Task: estimate the GGA-PBE result for HfCSi (Fdd2, No. 43) (P = 1.5 GPa).
Answer: average volume per atom 14 Å3/atom

Task: estimate the MACE-MPA-0+D3(BJ) (machine-learned potential) result for baddeleyite-type HfO2.
Answer: average volume per atom 12 Å3/atom
Measurements on it find a volume of 11.53 Å³/atom (diffraction).

Q: What does MS2 give for B2 CoAl (Pm-3m) (at 9 GPa)?
A: The average volume per atom is 11 Å3/atom.

Task: estimate the MACE-MPA-0 (machine-learned potential) result for Mg2Sn2GeO8 (C2/m, No. 12).
Answer: average volume per atom 12 Å3/atom

Task: estimate the DFT-LDA result for arsenopyrite FeAsS (-3% equibiaxial strain in (100)).
Answer: average volume per atom 13 Å3/atom
In the lab, unstrained FeAsS (P21/c) shows a volume of 14.62 Å³/atom (diffraction).

Task: estimate the DFT-LDA result for Ti2TaMoSi4 (Pmm2, No. 25).
Answer: average volume per atom 14 Å3/atom

Q: What does PW91 give for SrCaCu2O4 (I4/mmm) (-0.5% biaxial strain in the (001) plane)?
A: The average volume per atom is 13 Å3/atom.

Task: estimate the GGA-PBE result for Zr3Si5C8 (P3m1).
Answer: average volume per atom 13 Å3/atom

Q: What does GGA-PBEsol give for Mo2TiN3 (P-3m1, No. 164) (P = 1.5 GPa)?
A: The average volume per atom is 10 Å3/atom.

Task: estimate the GGA-PBEsol result for Y3TaO7 (Cmcm, No. 63).
Answer: average volume per atom 13 Å3/atom
As measured, Y3TaO7 (C2221) has a volume of 13.17 Å³/atom (diffraction).

Task: estimate the DFT-LDA result for ZrTaSi2 (Pmmm).
Answer: average volume per atom 16 Å3/atom

Q: What does GGA-PBEsol give for ScB3N4 (P-43m)?
A: The average volume per atom is 8 Å3/atom.